Computed values

crystal, space group, system, functional, result, expt.
Hg2SO4, Cmme, -, r²SCAN+rVV10, cell volume per atom 16.4 Å^3/atom, Hg2SO4 (P2/c): volume = 16.61 Å³/atom (diffraction)
CaMnZnAs2, P3m1, -, DFT (r2SCAN), heat of formation -0.86 eV atom⁻¹, -
Cu₂Th₉P₂O₁₆, R3̄m, temperature: 300, Boltzmann equation in r²SCAN, "direction-averaged lattice contribution to the thermal conductivity at room temperature from Boltzmann transport theory at the r2SCAN level 7.27 W/(m K); lowest directional κL at room temperature (r2SCAN) 3.73 W/(m K); r2SCAN anisotropy ratio (max/min) of the lattice thermal conductivity κL at room temperature 2.4; mean phonon Γ/ω (r2SCAN, 300 K) 1.9 %; coherence fraction κC/(κP + κC) at room temperature from r2SCAN BTE calculations 15 %", -
Li2PtGe, F-43m, -, DFT (r2SCAN), crystallographic density Dx 8.67 g/cc; E_hull (compound itself excluded from the hull) -33 meV per atom; cohesive energy of the solid 3.84 eV atom⁻¹; electronic DOS g(EF) 0.32 per eV per atom, -